Simulation summary

crystal, space group, method, remark, result, measured
Mg3NiPd2In3, #189, r2SCAN, -, volume 18.0 Å³/atom, -
SrNiPdBi2, #11, r2SCAN, -, interband ε2 (0.5 eV) 81; interband ε2 (0.75 eV) 53; interband ε2 (1 eV) 33; interband ε2 (1.25 eV) 19; interband ε2 (1.5 eV) 13; interband ε2 (2 eV) 7.1, -
LuNpO4, #166, r2SCAN, -, electron mass (in the ab plane) 12 m_e; electron mass (along c) 5.5 m_e, -
Sr3Mg3Sn8, Immm, r2SCAN, -, nearest neighbours (Sn–Sn) 2.98 Å; nearest neighbours (Mg–Sn) 3.00 Å; nearest neighbours (Sr–Sn) 3.40 Å, -
NaSmSiO4, #62, HSE06, 4f levels left out, theoretical band gap 5.81 eV, -
CeCo3B2, #191, r2SCAN, -, quadrupole coupling size (B) 0.056 MHz; highest NQR line (B) 0.032 MHz, -
tetragonal La2CoO4, I4/mmm, r2SCAN+U, -, mean Bader charge (La) 2.10 e; mean Bader charge (Co) 1.32 e; mean Bader charge (O) -1.38 e, -
Y5Pd2As, #140, r2SCAN, -, absorption of a small sphere in water (400 to 700 nm) 23 μm²/μm³; absorption of a small sphere in water (700 to 1350 nm) 5.6 μm²/μm³, -
Tl2GeSe2S, #12, r2SCAN+rVV10, -, electron mass (at 7° from c) 0.28 m_e; electron mass (at 7° from the normal to the bc plane) 0.84 m_e; electron mass (along b) 0.92 m_e, -
C9H17B9FeO2, P-1, r2SCAN+rVV10, -, electron density of states mass 12 m_e; effective density of conduction states at 300 K 1.1e+21 per cm³; distance to the next conduction band 0.00 eV; hole mass 34 m_e; hole density of states mass 12 m_e; effective density of valence states at 300 K 1.1e+21 per cm³, -
Ag2CrO4, #62, r2SCAN, -, shear modulus 10.8 GPa; Young's modulus 30.7 GPa; Poisson ratio 0.42; density 5.74 g/cm³; hydrostatic bulk modulus 64.7 GPa; universal anisotropy index 1.8, "density 5.6 g/cm³, bulk modulus 52 GPa (powder, 295 K, X-ray diffraction in a diamond-anvil cell to 3.5 GPa)"
NiPdCuAl, #119, r2SCAN, -, states at the Fermi level per eV per atom of its element (Ni 3d) 0.32; states at the Fermi level per eV per atom of its element (Pd 4d) 0.12; states at the Fermi level per eV per atom of its element (Cu 3d) 0.11; states at the Fermi level per eV per atom of its element (Al 3p) 0.26, -